DFT results

orthorhombic perovskite yttrium scandate / hybrid DFT (HSE06) / optical dielectric constant: 4.07 / RI: 2.02 / double refraction: 0.046 / sub-gap reflectivity R: 0.114 / electronic polarizability: 7.40 Å³ per formula unit
PtO<sub>2</sub> (platinum dioxide) [Pa-3] / hybrid DFT (HSE06) / optical dielectric constant: 8.92 / RI: 2.99 / double refraction: 0.000 / sub-gap reflectivity R: 0.248 / electronic polarizability: 5.15 Å³ per formula unit
Cu<sub>2</sub>Y<sub>2</sub>O<sub>5</sub> [Pna2<sub>1</sub>] / r2SCAN and HSE06 / optical dielectric constant: 3.97 / ionic permittivity: 8.18 / RI: 1.99 / double refraction: 0.111 / sub-gap reflectivity R: 0.110 / electronic polarizability: 14.0 Å³ per formula unit
Be<sub>2</sub>TlF<sub>5</sub> [C2/c] / DFT (r2SCAN) (remark: has imaginary modes) / optical dielectric constant: 2.24 / RI: 1.50 / double refraction: 0.030 / sub-gap reflectivity R: 0.040 / electronic polarizability: 8.00 Å³ per formula unit / frequency of the highest polar LO mode: 1015 cm^-1
Ba2ZrSnO6 [Fm-3m] / hybrid DFT (HSE06) / optical dielectric constant: 4.09 / RI: 2.02 / double refraction: 0.000 / sub-gap reflectivity R: 0.114 / electronic polarizability: 17.5 Å³ per formula unit
Al<sub>2</sub>Fe<sub>3</sub>Si<sub>3</sub>O<sub>12</sub> [Cc] / r2SCAN+U and HSE06 / optical dielectric constant: 3.31 / ionic permittivity: 9.71 / RI: 1.82 / double refraction: 0.000 / sub-gap reflectivity R: 0.084 / electronic polarizability: 19.9 Å³ per formula unit [measured: Al2Fe3Si3O12 (almandine garnet): refractive index = 1.83 (single crystal, at 589 nm, natural mineral)]
La2Ti3O9 [C2/m] / hybrid DFT (HSE06) / optical dielectric constant: 5.23 / RI: 2.29 / double refraction: 0.011 / sub-gap reflectivity R: 0.153 / electronic polarizability: 24.4 Å³ per formula unit
CuGaSnSe4 [I-4] / r2SCAN and r2SCAN+rVV10 / optical dielectric constant: 9.17 / ionic permittivity: 2.55 / RI: 3.03 / double refraction: 0.045 / sub-gap reflectivity R: 0.254 / electronic polarizability: 30.0 Å³ per formula unit
ZnMg<sub>2</sub>SeS<sub>2</sub> [Cmc2<sub>1</sub>] / hybrid DFT (HSE06) / optical dielectric constant: 4.35 / RI: 2.09 / double refraction: 0.037 / sub-gap reflectivity R: 0.124 / electronic polarizability: 17.2 Å³ per formula unit
cubic spinel germanium nitride / hybrid DFT (HSE06) / optical dielectric constant: 6.02 / RI: 2.45 / double refraction: 0.000 / sub-gap reflectivity R: 0.177 / electronic polarizability: 10.4 Å³ per formula unit [measured: refractive index = 2.4 (Brillouin scattering combined with laser ultrasonics)]
C<sub>2</sub>H<sub>4</sub>CuN<sub>8</sub>O<sub>2</sub> [P-1] / hybrid DFT (HSE06) / optical dielectric constant: 2.91 / RI: 1.71 / double refraction: 0.327 / sub-gap reflectivity R: 0.068 / electronic polarizability: 14.8 Å³ per formula unit
Ag<sub>2</sub>CaBaP<sub>2</sub> [P-3m1] / DFT (r2SCAN) / optical dielectric constant: 11.5 / ionic permittivity: 17.0 / RI: 3.40 / double refraction: 0.526 / sub-gap reflectivity R: 0.297 / electronic polarizability: 26.0 Å³ per formula unit
Ba2MgMoO6 [Fm-3m] / DFT (r2SCAN) / optical dielectric constant: 4.53 / ionic permittivity: 18.3 / RI: 2.13 / double refraction: 0.000 / sub-gap reflectivity R: 0.130 / electronic polarizability: 17.1 Å³ per formula unit
Li2TlPdBr6 [P-1] / r2SCAN+rVV10 and PBEsol+U / optical dielectric constant: 8.30 / ionic permittivity: 5.14 / RI: 2.88 / double refraction: 0.797 / sub-gap reflectivity R: 0.235 / electronic polarizability: 48.0 Å³ per formula unit
EuAu<sub>3</sub>(CN)<sub>6</sub>·3H<sub>2</sub>O [P6<sub>3</sub>/mcm] / PBEsol+U / optical dielectric constant: 4.68 / ionic permittivity: 2.10 / RI: 2.16 / double refraction: 0.248 / sub-gap reflectivity R: 0.135 / electronic polarizability: 42.9 Å³ per formula unit
HfLa<sub>2</sub>SrO<sub>6</sub> [R3] / DFT (r2SCAN) / optical dielectric constant: 4.03 / ionic permittivity: 14.7 / RI: 2.01 / double refraction: 0.056 / sub-gap reflectivity R: 0.112 / electronic polarizability: 19.1 Å³ per formula unit
BaMnSi3O9 [P-6c2] / hybrid DFT (HSE06) / optical dielectric constant: 3.19 / RI: 1.78 / double refraction: 0.048 / sub-gap reflectivity R: 0.079 / electronic polarizability: 18.2 Å³ per formula unit
ZnCdO<sub>2</sub> [Pmn2<sub>1</sub>] / hybrid DFT (HSE06) / optical dielectric constant: 4.37 / RI: 2.09 / double refraction: 0.044 / sub-gap reflectivity R: 0.124 / electronic polarizability: 6.96 Å³ per formula unit
Ni<sub>2</sub>SiO<sub>4</sub> (nickel orthosilicate) [Pnma] / hybrid DFT (HSE06) / optical dielectric constant: 3.52 / RI: 1.88 / double refraction: 0.056 / sub-gap reflectivity R: 0.093 / electronic polarizability: 7.74 Å³ per formula unit [measured: refractive index = 1.976 (orthorhombic, at 589 nm, least principal value)]
FeCuLa<sub>2</sub>O<sub>6</sub> [P2<sub>1</sub>/c] / r2SCAN+U and HSE06 / optical dielectric constant: 8.17 / ionic permittivity: 21.0 / RI: 2.86 / double refraction: 0.065 / sub-gap reflectivity R: 0.232 / electronic polarizability: 19.9 Å³ per formula unit
Zn<sub>2</sub>Si<sub>2</sub>As<sub>3</sub>P [C2] / DFT (r2SCAN) / optical dielectric constant: 10.6 / ionic permittivity: 1.67 / RI: 3.25 / double refraction: 0.031 / sub-gap reflectivity R: 0.281 / electronic polarizability: 30.2 Å³ per formula unit
Be<sub>2</sub>MgAs<sub>2</sub> [P-3m1] / hybrid DFT (HSE06) / optical dielectric constant: 9.47 / RI: 3.08 / double refraction: 0.031 / sub-gap reflectivity R: 0.260 / electronic polarizability: 14.0 Å³ per formula unit
ZnCdMg<sub>2</sub>S<sub>4</sub> [I-42m] / DFT (r2SCAN) / optical dielectric constant: 4.54 / ionic permittivity: 2.94 / RI: 2.13 / double refraction: 0.030 / sub-gap reflectivity R: 0.130 / electronic polarizability: 23.2 Å³ per formula unit
RuCaO<sub>4</sub> [Pbcn] / r2SCAN and HSE06 / optical dielectric constant: 4.58 / ionic permittivity: 26.4 / RI: 2.14 / double refraction: 0.294 / sub-gap reflectivity R: 0.132 / electronic polarizability: 10.3 Å³ per formula unit
CoMnSe2 [P-4m2] / hybrid DFT (HSE06) / optical dielectric constant: 6.76 / RI: 2.60 / double refraction: 0.583 / sub-gap reflectivity R: 0.198 / electronic polarizability: 13.8 Å³ per formula unit
Hf3N4 [Fd-3m] / DFT (r2SCAN) / optical dielectric constant: 8.00 / ionic permittivity: 43.6 / RI: 2.83 / double refraction: 0.000 / sub-gap reflectivity R: 0.228 / electronic polarizability: 15.4 Å³ per formula unit
Cs<sub>2</sub>VO<sub>8</sub>P<sub>2</sub> [Pnma] / hybrid DFT (HSE06) / optical dielectric constant: 2.51 / RI: 1.58 / double refraction: 0.013 / sub-gap reflectivity R: 0.051 / electronic polarizability: 18.6 Å³ per formula unit
BaHf(BO3)2 [R-3c] / hybrid DFT (HSE06) / optical dielectric constant: 3.07 / RI: 1.75 / double refraction: 0.124 / sub-gap reflectivity R: 0.075 / electronic polarizability: 12.7 Å³ per formula unit
PbB<sub>5</sub>O<sub>7</sub>F<sub>3</sub> [Cmc2<sub>1</sub>] / DFT (r2SCAN) / optical dielectric constant: 2.64 / ionic permittivity: 5.15 / RI: 1.62 / double refraction: 0.135 / sub-gap reflectivity R: 0.057 / electronic polarizability: 15.0 Å³ per formula unit
BeGeN2 [Pna21] / DFT (r2SCAN) / optical dielectric constant: 4.93 / ionic permittivity: 4.22 / RI: 2.22 / double refraction: 0.051 / sub-gap reflectivity R: 0.143 / electronic polarizability: 4.97 Å³ per formula unit
double perovskite TiCa<sub>2</sub>SiO<sub>6</sub> / DFT (r2SCAN) (remark: has imaginary modes) / optical dielectric constant: 4.61 / RI: 2.15 / double refraction: 0.000 / sub-gap reflectivity R: 0.133 / electronic polarizability: 13.3 Å³ per formula unit / frequency of the highest polar LO mode: 879 cm^-1
Ag2Nb4O11 [Cc] / hybrid DFT (HSE06) / optical dielectric constant: 5.45 / RI: 2.34 / double refraction: 0.102 / sub-gap reflectivity R: 0.160 / electronic polarizability: 29.7 Å³ per formula unit